First-principles data

- monoclinic CoLa2O6V (No. 14): r2SCAN meta-GGA net magnetic moment μ 0.40 Bohr magnetons per atom
- tetragonal NiO3Sb (No. 99): rev-vdW-DF2 theoretical density 6.742 g cm⁻³, ⟨dNN⟩ 1.970 Å, a-axis length 3.697 Å, c-axis length 4.116 Å, average Ni-site bond length (5 nearest neighbors) 1.893 Å
- Zn2SeTe (P2): DFT (PBEsol) hole eff. mass (directional harmonic avg.) 0.115 m_e
- trigonal Nb2SSe2Te (No. 156), on the lattice of Mo2SSe2Te: PBE+D3(BJ) ⟨dNN⟩ 2.566 Å, average Nb-site bond length (6 nearest neighbors) 2.597 Å
- zinc-blende GeSi: r2SCAN meta-GGA volume per atom 21.5 Å³ per atom
- Pb3CdTe4 (Imma): GFN1-xTB (tight binding) aggregate shear-wave velocity VS 2.012 km s⁻¹, Debye temperature from elastic wave velocities 215.7 K
- orthorhombic BeBrCl (No. 46), +2% uniaxial strain along [001]: revPBE+D3(BJ) calculated minimum direct energy gap 6.013 eV
- PbSe, 2D sheet, -2% biaxial strain in its plane: HSE06 hybrid DFT ionization potential 4.35 eV
- cubic perovskite Cl3CsTl (No. 225), +1.5% uniaxial strain along [111]: DFT-LDA effective mass of electrons 0.19 m_e
- tetragonal H2KRb (No. 123): PBE0 calculated electronic band gap 4.57 eV
- SrHfO3 (P4/mbm): PET-OMAD-S (machine-learned potential) lowest Γ-point phonon frequency excluding acoustic modes (imaginary reported as negative) 35.33 cm-1
- cubic NiO6Pb2W (No. 225), +2% uniaxial strain along [001]: HSE06 hybrid DFT net magnetic moment μ 0.20 Bohr magnetons per atom
- tetragonal CuNd2O4 (No. 139), +1.5% biaxial strain in the (001) plane: DFT (PBEsol) net magnetic moment μ 0.80 Bohr magnetons per atom
- trigonal CdSe2Zn (No. 156): SevenNet-0 (machine-learned potential) volume per atom 26.7 Å³ per atom
- tetragonal AsGa5Sb4 (No. 123): DFT (PBEsol) (remark: doubtful) DOS within ~0.2 eV of EF 0.447 states/eV per atom
- tetragonal C2TiV (No. 123): DFT (PBE) formation energy from the elements -0.68 eV per atom
- hexagonal BrCa2Cl3 (No. 187): DFT (PBEsol) static dielectric constant 8.7
- trigonal C2Ge5Pb (No. 156), at 4 GPa: DFT (PBEsol) ΔV/V -4.006 %
- ZrO2 (Pca21), +2.25% uniaxial strain along [001], other dimensions held: DFT (PBE) ⟨dNN⟩ 2.080 Å, shortest center-to-vertex distance in the Zr coordination polyhedron 2.049 Å, first-shell Zr bond distance (max.) 2.343 Å
- hexagonal BaS3Zr (No. 194): DFT-LDA volume per atom 23.5 Å³ per atom
- tetragonal La2MgO4 (No. 139), +0.8% biaxial strain in the (001) plane: DFT (PBEsol) strain energy Es 1.262 meV per atom, average in-plane normal stress (+ tensile, − compressive) 1.877 GPa
- hexagonal BN (No. 194): HSEsol calculated electronic band gap 4.82 eV [experiment: band gap 6.0 eV (hexagonal, direct)]
- tetragonal HfO4V (No. 115): DFT (PBE) theoretical density 7.800 g cm⁻³, ⟨dNN⟩ 1.981 Å, a-axis length 3.476 Å, c-axis length 5.170 Å, average V-site bond length (4 nearest neighbors) 1.952 Å
- HfIr2 (Fd-3m): DFT-LDA lowest Γ-point phonon frequency excluding acoustic modes (imaginary reported as negative) -91.82 cm-1
- hexagonal NiTe: DFT-LDA volume per atom 17.5 Å³ per atom [experiment: volume 18.15 Å³/atom (diffraction)]
- triclinic CdHg5S6 (No. 1): DFT (PBEsol) hole eff. mass (directional harmonic avg.) 1.823 m_e
- tetragonal HfO2 (No. 137), +0.5% uniaxial strain along [001]: PET-OMat-S (machine-learned potential) strain energy Es 0.242 meV per atom, uniaxial stress (+ tensile, − compressive) 1.319 GPa
- orthorhombic K2O4PbSi (No. 47): r2SCAN meta-GGA DOS within ~0.2 eV of EF 0.240 states/eV per atom
- tetragonal KNiPS4 (No. 136), +3% biaxial strain in the (001) plane: r2SCAN meta-GGA strain energy Es 9.158 meV per atom, average in-plane normal stress (+ tensile, − compressive) 1.899 GPa
- trigonal Ni2RuSi6 (No. 164): WC DOS within ~0.2 eV of EF 0.255 states/eV per atom
- 2H-WSe2 (P63/mmc), +2% biaxial strain in the (0001) plane: PET-OMat-S+D3(BJ) (machine-learned potential) lowest Γ-point phonon frequency excluding acoustic modes (imaginary reported as negative) 21.48 cm-1
- rhombohedral MgSe2Zn (No. 166), +1% uniaxial strain along [0001]: DFT (PBEsol) strain energy Es 0.824 meV per atom, uniaxial stress (+ tensile, − compressive) 1.115 GPa